Simulation summary

At the PBE level, hexagonal LiMg₂ intermetallic [P6₃/mmc, no. 194] (uniaxial [0001] strain of +2%) shows a mean lateral strain ε_lat of -0.118 %.
At the GFN1-xTB (tight binding) level, trigonal WMoSSe₃ [P3m1, no. 156] shows a volume of 18.8 Å^3/atom.
According to PET-MAD-S 1.6 (machine-learned potential), spinel ZnGa2O4 [Fd-3m] (+3.6% uniaxial strain along [111], other dimensions held) has an energy relative to the unstrained structure of 13.68 meV/atom and a tension-positive uniaxial stress of 11.62 GPa.
According to r2SCAN, hexagonal ZrTi₅ intermetallic [P6̄m2, no. 187] has a mean density of states in a window of roughly ±0.2 eV centred on EF of 0.880 states/eV per atom.
At the PBE level, YInB2N4 [Cm] shows a theoretical minimum vertical band gap of 0.706 eV.
At the PW91 level, Cd3HgZnTe5 [Cm] shows a theoretical minimum vertical band gap of 0.454 eV.
When BaS2 (C2/c) is measured, the volume is 29.04 Å³/atom (diffraction). At the AM05 level, monoclinic barium disulfide (BaS₂) [C2/c, no. 15] shows a volume of 28.8 Å^3/atom.
According to HSE06@PBE, trigonal Zn₄TeSSe₂ [P3m1, no. 156] has a theoretical Eg of 1.20 eV.
According to GW (G0W0 from PBE), trigonal WMoSe₃Te [P3m1, no. 156] (uniaxial [0001] strain of -2.4%) has a theoretical Eg of 0.89 eV.
In experiments on unstrained SiO2 (P3121), the volume is 12.56 Å³/atom (diffraction). According to PET-OMat-S+D3(BJ) (machine-learned potential), α-quartz silica [P3₁21, no. 152] (biaxial ε∥ = +2%, (0001) plane) has a volume of 13.1 Å^3/atom.
According to PBE, tetragonal yttrium tantalate (YTaO₄) [P4̄m2, no. 115] (remark: doubtful) has an effective mass of electrons of 0.69 m_0.
According to PBEsol, tetragonal ordered In₀.₇₅Ga₀.₂₅Te [I422, no. 97] has a volume of 29.5 Å^3/atom.
According to r2SCAN, hexagonal tantalum vanadium nitride TaVN₂ [P6̄, no. 174] (uniaxial [11̄00] strain of -0.75%) has a volume of 10.3 Å^3/atom.
Measurements on TaC (Fm-3m) find a volume of 11.04 Å³/atom (diffraction). According to PET-MAD-S 1.6 (machine-learned potential), TaC [P63mc] has a volume of 14.0 Å^3/atom.
According to r2SCAN, Ge4ScBi3Te10 [Pm] has a minimum first-shell coordination distance d_min of Bi of 2.911 Å and a maximum first-shell Bi–neighbour separation r_max of 3.656 Å.
According to PET-OMat-S (machine-learned potential), monoclinic Li₄GeSiTe₆ [Cm, no. 8] has a ΔHf of -0.54 eV/atom.
According to PET-OMat-S+D3(BJ) (machine-learned potential), WMoS2Se2 [P3m1] has a volume of 18.6 Å^3/atom.
At the LDA level, HfPtS4 [P2/m] (-4.5% uniaxial strain along [001]) (remark: doubtful) shows an effective mass of electrons of 0.43 m_0.
According to PBE+D3(BJ), hexagonal ordered AlSe₀.₅S₀.₅ [P6̄m2, no. 187] (under an applied pressure of 1 GPa) has a lowest Γ-point phonon frequency excluding acoustic modes (imaginary reported as negative) of 30.01 cm-1 and an average electronic part of the relative permittivity of 6.687.
According to rev-vdW-DF2, monoclinic indium gallium aluminum nitride In₃GaAl₂N₆ [Cm, no. 8] (biaxial ε∥ = +2.4%, (001) plane) has a harmonic mean of the directional hole effective masses of 0.360 m_0.
At the SevenNet-l3i5 (machine-learned potential) level, Li3Co2VO6 [C2/m] (-3% uniaxial strain along [010]) shows a volume of 8.7 Å^3/atom.
According to CHGNet 0.3.0 (machine-learned potential), orthorhombic nickel chromate (NiCrO₄) [Cmcm, no. 63] (uniaxial [100] strain of -1%) has an energy relative to the unstrained structure of 0.338 meV/atom and a tension-positive uniaxial stress of -0.890 GPa.
According to PBEsol, cubic molybdenum thallium nitride Mo₃TlN [Pm3̄m, no. 221] has a mean density of states in a window of roughly ±0.2 eV centred on EF of 0.619 states/eV per atom.
According to LDA, B2 TiCu has a mean density of states in a window of roughly ±0.2 eV centred on EF of 1.089 states/eV per atom, an average Fermi velocity of 2.638 10⁵ m/s, a spin polarisation near the Fermi level of -3.63 % and a largest on-site spin moment of 0.658 Bohr magnetons.